Calculated properties

formula & space group & case & method & volume per atom [Å³ per atom] & experimental value \\
\hline
trigonal Y$_3$IrAg$_2$ & P$\bar{3}$m1 & - & PET-OMAD-S (machine-learned potential) & 21.4 & - \\
wolframite InTaO$_4$ & P2/c & - & r2SCAN meta-GGA & 12.2 & volume 11.98 Å³/atom (diffraction) \\
L12 PdCu$_3$ & Pm$\bar{3}$m & 3 GPa & DFT-LDA & 11.7 & PdCu3 (Pm-3m) at ambient pressure: volume 12.56 Å³/atom (diffraction) \\
tetragonal ZrAu$_2$ & I4/mmm & - & DFT-LDA & 17.8 & - \\